Compound, Symmetry, Case, Theory, Remark, Result, experimental value
PbBi₂TiO₆, R3, "+2% (0001) biaxial strain, out-of-plane dimension fixed", LDA, doubtful, electron effective mass 0.91 m_e, -
Au₆In₄SnBi, C2/m, (010) plane strained biaxially by -1.2%, GGA-PBE, -, maximum distance from Au to its first-shell neighbors 3.215 Å; strain component in the direction normal to (010) 1.272 %, -
rhombohedral BiFeO₃, -, under 2.5 GPa, mBJ, -, calculated direct band gap 2.406 eV, -
Zn₂CdS₃, Cmc2₁, -, GGA-PBE, -, electron effective mass 0.16 m_e, -
GaAl₃S₄, I-42m, -, rev-vdW-DF2, -, calculated bandgap energy 0.00 eV, -
Fe₂IrPd, P4/mmm, (001) plane strained biaxially by -0.8%, r²SCAN, -, maximum atom-resolved spin moment 3.236 μ_B, -
LaCu₂Si₂, I4/mmm, -, GGA-PBE, -, enthalpy of formation -0.59 eV atom⁻¹, -
Co₂Al₁₃Cd, Amm2, -, rSCAN, -, calculated bandgap energy 0.00 eV, -
HfPtSi, F-43m, -, SevenNet-l3i5 (machine-learned potential), -, enthalpy of formation -1.01 eV atom⁻¹, -
CaMgGe₂Si₂, R3m, uniaxial strain ∥ [1-100]: -4.5%, GGA-PBE, -, "mean density of states in a window of roughly ±0.2 eV centred on E_F 0.240 states/eV per atom; uniaxial stress (+ tensile, − compressive) -4.228 GPa", -
LiGeNbO5, Pnma, -1% uniaxial strain along [100], PET-OMAD-S (machine-learned potential), -, atomic volume 12.2 A^3/atom, unstrained LiGeNbO5 (Pnma): volume 12.18 Å³/atom (diffraction)
Pb₃Si₅, P3m1, using the Pb₃Ge₅ cell parameters, GGA-PBEsol, -, mean density of states in a window of roughly ±0.2 eV centred on E_F 0.317 states/eV per atom, -
PbSiCSn, R3m, -, rev-vdW-DF2, -, atomic volume 20.6 A^3/atom, -
GaAl₅As₆, P3m1, -, GGA-PBE, doubtful, average ε_∞ 10.37; polarization-averaged long-wavelength refractive index 3.220, -
SnS₂, -, "2D form, biaxial strain ε_∥ = +1.5%", PW91, -, lowest Γ-point phonon frequency excluding acoustic modes (imaginary reported as negative) 189.9 1/cm, -
SnGe3O4, Pm, -, rev-vdW-DF2, -, atomic volume 16.7 A^3/atom, -
TiSi₂C₃, I-4m2, (001) plane strained biaxially by -1%, HSEsol, -, calculated direct band gap 1.625 eV, -
SiSn, Pmma, -, rVV10, doubtful, mean density of states in a window of roughly ±0.2 eV centred on E_F 0.070 states/eV per atom, -
Hf₂ZrMoN₄, P3m1, under 10 GPa, GGA-PBEsol, -, atomic volume 11.0 A^3/atom, -
Ti2NbTaSi4, Pmmm, -1.6% biaxial strain in the (010) plane, GGA-PBE, -, atomic volume 15.1 A^3/atom, -
CsCl-type CsAu, Pm-3m, -, r2SCAN+rVV10, -, ν (Hill average) 0.269; longitudinal wave speed c_L in a polycrystal 1.987 km/s; polycrystalline transverse sound velocity 1.117 km/s; elastic Debye temperature θ_D 110.8 K, "Debye temperature 72 K (CsCl type, from Moessbauer data, at 1 bar, Au-197 Moessbauer)"
Mg₂SnSiAs₄, I-4, (110) plane strained biaxially by -3%, GGA-PBEsol, -, unit-cell parameter c 10.96 Å; mass per unit volume 4.176 g/cm3; mean nearest-neighbour distance 2.430 Å; d_min(Mg–first shell) 2.567 Å; maximum distance from Mg to its first-shell neighbors 2.635 Å; strain component in the direction normal to (110) 2.936 %, -
NaBrF2, R-3m, -, PET-MAD-S 1.6 (machine-learned potential), -, atomic volume 18.3 A^3/atom, -
Be₂Zn₃Se₂Te₃, R3m, -, r²SCAN, -, enthalpy of formation -0.61 eV atom⁻¹, -
Si3Ge5, Pm, -, GFN1-xTB (tight binding), -, atomic volume 23.4 A^3/atom, -
rutile-type ZrO2, P42/mnm, -, GGA-PBEsol, -, atomic volume 12.7 A^3/atom, ZrO2 (P21/c): volume 11.72 Å³/atom (diffraction)
AlN, F-43m, (110) plane strained biaxially by +1.6%, HSE06@PBE, -, calculated direct band gap 4.986 eV, "AlN (F-43m): smallest direct gap 5.93 eV (film, spectroscopic ellipsometry)"
AsSb₃Se₂Te₄, R3m, -, MACE-MPA-0+D3(BJ) (machine-learned potential), -, atomic volume 28.3 A^3/atom, -
TaVMoO₈, P1, -, PET-OMat-S (machine-learned potential), -, atomic volume 13.8 A^3/atom, -
La2Co2O3Se2, I4/mmm, spins ferromagnetic, GGA-PBEsol, -, enthalpy of formation -1.92 eV atom⁻¹, -
ZrHf₂SiO₈, P3m1, under 8 GPa, GGA-PBEsol, -, lattice parameter along the a axis 5.822 Å; unit-cell parameter c 9.961 Å; mass per unit volume 3.431 g/cm3; mean nearest-neighbour distance 1.761 Å; mean bond length between the Zr site and its 4 nearest neighbours 1.895 Å, -
BiSbS₄, P-6m2, -, PBE+D3(BJ), -, mean density of states in a window of roughly ±0.2 eV centred on E_F 0.638 states/eV per atom, -